Simulation summary

Q: What does HSE06@PBE give for HfSiC2 (P3m1, #156)?
A: The calculated smallest valence-to-conduction band gap at the same k-point is 2.118 eV.

Q: What does PBEsol give for yuanjiangite (AuSn) (external pressure of 4 GPa)?
A: The volumetric strain is -3.902 %.

In experiments on unstrained BPO4 (I-4), the volume is 10.38 Å³/atom (diffraction).
Q: What does r2SCAN give for cristobalite-type BPO4 (I-4) (+0.5% biaxial strain in the (110) plane)?
A: The average volume per atom is 11 A^3/atom.

In the lab, unstrained Ni3Sn2S2 (R-3m) shows a band gap of 0 eV (metallic, no gap).
Task: estimate the PBE result for Ni3Sn2S2 (R-3m) (on the lattice of Rh3Sn2S2).
Answer: calculated band gap 0.0 eV

Q: What does PET-OMAD-S (machine-learned potential) give for HgZn2SSe2 (I-4m2, #119)?
A: The Voigt–Reuss–Hill shear modulus is 23.51 GPa, the Hill Young's modulus E_H is 62.64 GPa, the stiffness matrix element C11 is 99.85 GPa, the stiffness matrix element C12 is 33.06 GPa, the stiffness matrix element C13 is 52.94 GPa and the stiffness matrix element C33 is 83.34 GPa.

Experimentally, VB (Cmcm) has a volume of 9.16 Å³/atom (295 K, diffraction).
Task: estimate the PET-OMAD-S (machine-learned potential) result for CrB-type VB (Cmcm).
Answer: average volume per atom 9 A^3/atom

As measured, unstrained CuZn (Pm-3m) has a band gap of 0 eV (metallic, no gap).
Task: estimate the LDA result for CuZn (Pm-3m, #221) (lattice fixed to that of AuZn).
Answer: calculated band gap 0.0 eV

Task: estimate the PBEsol result for Na3Y2LuS6 (C2/m, #12).
Answer: bulk modulus 50 GPa

Q: What does PET-OMAD-S (machine-learned potential) give for Rb3NaBr4 (Pm-3m)?
A: The bulk modulus is 15 GPa.

Q: What does r2SCAN give for CaRh2P2 (I4/mmm)?
A: The average volume per atom is 16 A^3/atom.

Task: estimate the vdW-DF-cx result for KLiTe (P4/nmm, #129).
Answer: calculated band gap 2.6 eV

Task: estimate the r²SCAN+D3(BJ)-ATM result for AgCu2In (P-6m2, #187).
Answer: average volume per atom 17 A^3/atom

Experimentally, V (Im-3m) at ambient pressure has an electron–phonon coupling constant of 0.6 (empirical, from tunnelling, Tc and specific heat).
Q: What does r2SCAN give for V (Im-3m) (at 16 GPa) (remark: doubtful)?
A: The total EPC strength λ is 1.692.

In the lab, Sc3BPb (Pm-3m) shows a volume of 19.75 Å³/atom (diffraction).
Task: estimate the optB88-vdW result for Sc3BPb (Pm-3m, #221).
Answer: average volume per atom 20 A^3/atom

Task: estimate the PET-MAD-S 1.6 (machine-learned potential) result for PtAu (P4/mmm, #123) (remark: doubtful: it relaxed to a cell whose proportions differ from the given one's by over 8%).
Answer: average volume per atom 16 A^3/atom

As measured, ScPd2Sn (Fm-3m) has a volume of 17.19 Å³/atom (diffraction).
Task: estimate the LDA result for full-Heusler ScPd2Sn.
Answer: average volume per atom 17 A^3/atom